r²SCAN gives a (110)-oriented orthorhombic TaNbB₂ surface in Pmn2₁ a γ_surf of 3.5 J/m^2.

r²SCAN predicts that LiSr2Mg2AlN4 in P1 has a magnetic moment of 0.0 μ_B/atom.

r²SCAN gives tetragonal Ta₃Sn in P4/nmm an atomic volume of 19 Å³ per atom. Experimentally, Ta3Sn (Pm-3n) has a volume of 18.36 Å³/atom (diffraction).

r²SCAN+rVV10 gives tetragonal Ca₄Bi₂O in I4/mmm a bulk modulus B of 51 GPa.

r²SCAN predicts that rhombohedral Yb₃Ni₇B₂ in R3̄m has a density of 10.25 g/cc, an energy relative to competing phases of -44 meV atom⁻¹, an E_coh per atom of 4.70 eV/atom and a DOS at the Fermi level of 0.87 per eV per atom.

r²SCAN predicts that a (101)-oriented orthorhombic BiAlO₃ surface in Pcca has a γ_surf of 0.6 J/m^2.

r²SCAN gives YZr2N in P-3m1 an atomic volume of 20 Å³ per atom.

r²SCAN predicts that hexagonal LiSiB in P6̄m2 has a shear modulus of 117 GPa and a Young modulus of 262 GPa.

r²SCAN predicts that cubic HfW₂O₈ has a formation energy per atom of -2.7 eV/atom.

r²SCAN predicts that orthorhombic Sc₁₂Co₂Ru₂IrSn in Immm has a calculated energy band gap of 0.0 eV.

r²SCAN predicts that triclinic Ni₄In₂RhRuO₁₂ in P1 has a shear modulus of 80 GPa and a Young modulus of 210 GPa.

r²SCAN gives the (0001) face of boron carbide (B₁₃C₂) a work function φ of 5.3 eV.